Calculated properties

NbRu2Ti (P4/mmm) by r2SCAN -> atomic volume 15.1 A^3/atom
NaTiS2 (P-3m1) by r2SCAN+rVV10 -> atomic volume 17.9 A^3/atom; vs experiment: NaTiS2 (R-3m): volume = 17.87 Å³/atom (diffraction)
Y₃PSbAs (P4/mmm, #123), superlattice period 1 + 1 by HSE06 -> atomic volume 25.7 A^3/atom
Eu₄As₂O (I4/mmm, #139) by HSE12s -> atomic volume 27.0 A^3/atom; vs experiment: volume = 26.57 Å³/atom (diffraction)
MnCo₆Pt (Pmm2, #25) by PBEsol (remark: doubtful) -> atomic volume 11.0 A^3/atom
NbMoIr₂Co₄ (C2, #5), superlattice period 2 + 2 by PBEsol -> atomic volume 12.5 A^3/atom
TaTiNbMo₃ (P2/m, #10), superlattice period 1 + 1 by PET-MAD-S 1.6 (machine-learned potential) -> atomic volume 16.6 A^3/atom
Mo₄Rh₂CoNi (Pmm2, #25), superlattice period 1 + 1 by r2SCAN -> atomic volume 13.7 A^3/atom
Y₂PtAl (Amm2, #38) by r2SCAN -> atomic volume 23.5 A^3/atom
NbAl (P4/mmm, #123) by PET-OMat-S (machine-learned potential) -> atomic volume 17.0 A^3/atom
BaMgSbH (P4/nmm, #129) by PBEsol -> atomic volume 24.4 A^3/atom
NbVRu3Ge2 (R3m), 1 + 1 superlattice by PBEsol -> atomic volume 14.9 A^3/atom
Mg4S2SeTe (P-4m2) by r2SCAN -> atomic volume 25.9 A^3/atom
Y4AlGaSn4 (Pmmm), 1 + 1 superlattice by r2SCAN -> atomic volume 25.5 A^3/atom
Y₃Sc₃Zn₂N₂ (R3̄m, #166), superlattice period 2 + 2 by r2SCAN -> atomic volume 19.2 A^3/atom
ordered Sr₀.₅Ca₀.₅GeN (P2₁/m, #11), superlattice period 2 + 2 by HSE06 -> atomic volume 17.1 A^3/atom